Simulation summary

Calculations on YCuS2 (space group P-421m) with MS1 yield a volume per atom of 21 A^3/atom. When YCuS2 (Pnma) is measured, the volume is 21.06 Å³/atom (diffraction).

With HSE06, we obtain for MgCd2WN4 (space group I-42m) (on the lattice of MgZn2WN4) a calculated Eg of 3.1 eV.

Calculations on TaNbPdNi (space group P4mm) with PET-OMat-S (machine-learned potential) yield a formation energy of -0.3 eV per atom.

With PBEsol, we obtain for MgGa2O4 (space group R3m) a volume per atom of 10 A^3/atom.

With DD-PBE0+SOC, we obtain for CaZnOSe (space group P6_3mc) (at the lattice parameters of CaZnOS) a calculated Eg of 3.7 eV.

Calculations on Ti3Si2 (space group P4/mbm) with BEEF-vdW yield a formation energy of -0.8 eV per atom.

Calculations on Y2AgGe (space group Amm2) (at the lattice parameters of Y2AgSi) with r2SCAN yield a D(E) averaged from about 0.2 eV below to about 0.2 eV above EF of 0.574 states/eV per atom, a Fermi-surface average of vF of 2.965 10⁵ m/s, a directionally averaged bare plasma frequency of 2.527 eV and a product of resistivity and electron mean free path, averaged over directions of 31.15 10⁻¹⁶ Ω m².

Calculations on InAl2N3 (space group I-4m2) ([110] axis strained uniaxially by -1.5%) with HLE17 yield a calculated Eg of 2.1 eV.

With rVV10, we obtain for Pb4Br4I3Cl (space group Cm) a hole effective mass mh* harmonically averaged over directions of 1.104 m₀ and a highest Gamma-point phonon wavenumber of the calculated cell of 148.0 cm-1.

Calculations on Si6GeSn5 (space group P3m1) with r2SCAN yield a formation energy of 0.1 eV per atom.

With LDA (VWN), we obtain for Mn2CrSn (space group F-43m) a D(E) averaged from about 0.2 eV below to about 0.2 eV above EF of 1.896 states/eV per atom, a Fermi-surface average of vF of 1.364 10⁵ m/s, a DOS spin polarization near EF of -18.68 % and a largest atomic spin magnetic moment of 3.120 μ_B.

With PBEsol, we obtain for TeSe3O (space group P1) (+1% biaxial strain parallel to (010)) a volume per atom of 24 A^3/atom.

With PET-OMAD-S (machine-learned potential), we obtain for MgY3N (space group Pm-3m) (+3% biaxial strain in the (001) plane, other dimensions held) a lowest ω_opt(Γ) (< 0 if imaginary) of 118.7 cm-1.

With PBEsol, we obtain for Ta4Al3 (space group P6/mmm) a bulk resistivity at room temperature of 58 μΩ cm.

Calculations on VWAl (space group I4mm) with LDA yield a volume per atom of 14 A^3/atom.

Calculations on Cu5Sn (space group R32) with PBEsol yield a formation energy of 0.0 eV per atom.